Q: What does PET-OMAD-S (machine-learned potential) give for ordered AgCuSe0.5Te0.5 [P4mm, No. 99]?
A: The volume is 18 Å³/atom.

Task: estimate the DFT-PBEsol result for orthorhombic La-123.
Answer: volume 13 Å³/atom

Task: estimate the PET-OMat-S (machine-learned potential) result for Fe3Co4Ni2Ge3 [P-3m1].
Answer: volume 12 Å³/atom

Task: estimate the DFT-PBE result for Ca3Mn4Ge4 [I-43m, No. 217].
Answer: volume 19 Å³/atom

Task: estimate the GFN1-xTB (tight binding) result for ordered Sn0.5Si0.125Ge0.375 [P3m1, No. 156] (+3% biaxial strain in the (0001) plane).
Answer: volume 29 Å³/atom

Task: estimate the GFN1-xTB (tight binding) result for RuCo2NiSi8 [Cmmm, No. 65] (at 5 GPa).
Answer: volume 14 Å³/atom

Task: estimate the DFT-PBEsol result for ordered AlP0.375As0.625 [R3m, No. 160].
Answer: volume 22 Å³/atom

Measurements on MnRh (Pm-3m) find a volume of 14.10 Å³/atom (diffraction).
Q: What does SCAN give for CsCl-type MnRh?
A: The volume is 14 Å³/atom.

Task: estimate the rev-vdW-DF2 result for Mo4Se3Te5 [Pm] (-3% biaxial strain in the (001) plane).
Answer: volume 22 Å³/atom

Q: What does DFT-PBE give for WSiO4 [F-43m, No. 216] (at 1.5 GPa)?
A: The volume is 22 Å³/atom.

Q: What does MACE-MPA-0 (machine-learned potential) give for KBaSnNbO6 [F-43m, No. 216]?
A: The volume is 14 Å³/atom.

In the lab, unstrained InPS4 (I-4) shows a volume of 23.87 Å³/atom (diffraction).
Task: estimate the DFT-PBE result for InPS4 [I-4, No. 82] (-2% biaxial strain in the (001) plane).
Answer: volume 26 Å³/atom